First-principles data

Calculations on Li2CN2 [I4/mmm] (+0.5% biaxial strain in the (001) plane) with DFT-LDA yield a volume of 11 Å³/atom. Experimentally, unstrained Li2CN2 (I4/mmm) has a volume of 11.78 Å³/atom (diffraction).
With PET-OMAD-S (machine-learned potential), we obtain for Mg$_3$SeTe$_2$ [P-3m1, trigonal] a volume of 24 Å³/atom.